Simulation summary

calcium magnesium telluride Ca2MgTe3 in #164
functional: GGA-PBEsol
mean electron effective mass: 0.37 m_e

LaRuSn3 in I4mm
functional: vdW-DF-cx
volume: 25.1 Å³/atom
experiment: LaRuSn3 (Pm-3n): volume 23.34 Å³/atom (diffraction)

Ca4MgAg intermetallic in #123
functional: LDA
formation energy: -0.14 eV/atom

AuIn3As2Te2 in P-4m2, at 4 GPa
functional: r²SCAN
lattice constant a: 4.327 Å
lattice constant c: 12.38 Å
density: 6.779 g/cm³
mean distance to the nearest neighbour: 2.629 Å
shortest distance from In to its first shell of neighbours: 2.604 Å
longest distance from In to its first shell of neighbours: 2.765 Å

Heusler NbRu2Ga in #225
functional: SevenNet-l3i5 (machine-learned potential)
lowest optical phonon at the zone centre (negative if imaginary): 141.2 cm⁻¹

lithium iron chloride LiFeCl4 in #82
functional: r²SCAN
mean electron effective mass: 6.23 m_e

RhZnSn in F-43m
functional: HSE06
bulk modulus: 120 GPa

barium ruthenium phosphide BaRuP in #129
functional: mBEEF
density of states within about 0.2 eV of the Fermi level: 0.568 states/eV per atom

stannite Cu2CdSnS4 in I-42m
functional: r²SCAN
lattice constant a: 5.582 Å
lattice constant c: 10.88 Å
density: 4.765 g/cm³
mean distance to the nearest neighbour: 2.356 Å
shortest distance from Cu to its first shell of neighbours: 2.311 Å
longest distance from Cu to its first shell of neighbours: 2.311 Å
experiment: a = 5.586, c = 10.834 Å (stannite, 300 K), density 4.77 g/cm³ (tetragonal, X-ray density)

Ag2HfWO6 in R-3
functional: HSE06
elastic constant C13: 133.4 GPa
elastic constant C33: 269.6 GPa
elastic constant C44: 81.84 GPa
Poisson's ratio (Hill average): 0.303
longitudinal speed of sound in a polycrystal: 5.542 km/s
transverse speed of sound in a polycrystal: 2.946 km/s

In2CdF4 in I4/mmm, +2.4% biaxial strain in the (001) plane
functional: GLLB-SC
calculated band gap: 1.78 eV

lanthanum rhodium arsenide LaRhAs in #109, -1.5% equibiaxial strain in (001)
functional: r²SCAN
calculated band gap: 0.00 eV

Ga4N3P in #156
functional: rev-vdW-DF2
formation energy: -0.36 eV/atom

NiCu3Al4 intermetallic in #123
functional: HSE06
remark: without LO-TO splitting
highest zone-center phonon frequency: 350 cm-1

YSH in P63/mmc, +2% biaxial strain in the (11-20) plane
functional: HSE06
lowest optical phonon at the zone centre (negative if imaginary): 115.3 cm⁻¹

CdZn4S2Te3 in #8
functional: SOGGA
formation energy: -0.47 eV/atom

strontium gold nitride Sr3AuN in #221
functional: HSE06
density of states within about 0.2 eV of the Fermi level: 0.447 states/eV per atom
shear modulus (Hill average): 23.45 GPa
Young's modulus (Hill average): 59.52 GPa
elastic constant C11: 83.48 GPa
elastic constant C12: 22.64 GPa
elastic constant C44: 19.69 GPa

indium gallium aluminum arsenide InGa2AlAs4 in #160, constrained to the InGa2AlP4 lattice
functional: r²SCAN
lowest optical phonon at the zone centre (negative if imaginary): 34.70 cm⁻¹

Hf4Al2CN in P-3m1
functional: r²SCAN
density of states within about 0.2 eV of the Fermi level: 0.348 states/eV per atom

Fr6Te2SeS in #143
functional: PET-MAD-S 1.6 (machine-learned potential)
volume: 47.0 Å³/atom

MoPt2Ni2 in C2/m
functional: HSE06
calculated band gap: 0.00 eV

Cu2CdSnSSe3 in #8, under uniaxial strain of +1% in the [010] direction
functional: GGA-PBEsol
lowest optical phonon at the zone centre (negative if imaginary): 48.32 cm⁻¹

hexagonal diamond silicon in #194
functional: LDA
volume: 19.6 Å³/atom
experiment: Si (Fd-3m): volume 20.02 Å³/atom (diffraction)

Na2AgBr3 in Immm
functional: rMGGAC
mean electron effective mass: 0.36 m_e

cadmium aluminum bismuth selenide CdAlBiSe in #160
functional: PET-OMAD-S (machine-learned potential)
elastic constant C44: 14.92 GPa
Poisson's ratio (Hill average): 0.329
longitudinal speed of sound in a polycrystal: 3.366 km/s
transverse speed of sound in a polycrystal: 1.701 km/s
elastic Debye temperature: 183.0 K

tantalum vanadium silicide TaVSi4 in #8, constrained to the TaNbSi4 lattice
functional: rev-vdW-DF2
density of states within about 0.2 eV of the Fermi level: 0.654 states/eV per atom

AgGeP2 in #122
functional: MACE-MPA-0 (machine-learned potential)
bulk modulus: 60 GPa

sodium triniobate in #15
functional: MACE-MPA-0+D3(BJ) (machine-learned potential)
volume: 12.5 Å³/atom
experiment: NaNb3O8 (Pmmn): volume 14.05 Å³/atom (diffraction)

Sr4Ir4TlCdSi2 in I4mm
functional: vdW-DF3-opt1
calculated band gap: 0.00 eV

CdSbP in #5, under uniaxial strain of +0.5% in the [100] direction
functional: MACE-MPA-0 (machine-learned potential)
lowest optical phonon at the zone centre (negative if imaginary): 36.57 cm⁻¹

Ti4RuPd in P4/mmm
functional: HSE06
formation energy: -0.59 eV/atom

ScCu4Cd intermetallic in #216, constrained to the ScCu4In lattice
functional: GGA-PBEsol
remark: without LO-TO splitting
highest zone-center phonon frequency: 308 cm-1